DFT results

Calculations on cubic Sr₂Ge (distrontium germanide) [Fm3̄m] (ε_[111] = -0.5%, uniaxial) with PBEsol yield a volume of 36.1 Å3/atom. When unstrained Sr2Ge (Pnma) is measured, the volume is 33.67 Å³/atom (diffraction).
With r2SCAN, we obtain for LiNbO3-type zinc metagermanate a static k value of 17.9.
Calculations on tetragonal LuAsO₄ (lutetium arsenate) [I4₁/amd] with PBEsol yield a bulk modulus K of 147 GPa.
With DD-r2SCANH, we obtain for orthorhombic CsH₂I [Pmmn] a computed minimum direct band gap of 7.142 eV.
With WC, we obtain for tetragonal BeZnGe₂As₄ [I4̄] (ε_[110] = -0.5%, uniaxial) an E(ε) − E(0) of 0.208 meV/atom and an applied uniaxial stress (σ > 0 for tension) of -0.602 GPa.
With LDA, we obtain for orthorhombic IrRh₂ [Immm] a volume of 13.4 Å3/atom.
Calculations on orthorhombic LiCaN [Pnma] with PET-OMAD-S+D3(BJ) (machine-learned potential) yield a Tr(κ_L)/3 at 300 K of 9.990 W/(m·K) and an isotropic average of the lattice thermal conductivity tensor at 300 K in the absence of isotopic disorder of 10.17 W/(m·K).
With PBEsol, we obtain for tetragonal Zr₃C₂N [I4/mmm] a volume of 12.4 Å3/atom.
With PBEsol+D3, we obtain for SrMgGa4 [P6/mmm] an E_form of -0.38 eV per atom.
Calculations on CaCl2-type ruthenium dioxide [Pnnm] with MACE-MPA-0 (machine-learned potential) yield an E_form of -1.17 eV per atom. When RuO2 (P42/mnm) is measured, the formation enthalpy is -305 kJ/mol.
Calculations on rhombohedral BeZn₄S₃Te₂ [R3m] with HSE06 yield an E_form of -0.71 eV per atom.
With r2SCAN, we obtain for cubic TaRuAs [F4̄3m] a mass density of 11.31 g/cm3, an average distance from each atom to its closest neighbor of 2.572 Å, an a-axis length of 5.940 Å and an average Ta-site bond length (4 nearest neighbors) of 2.572 Å.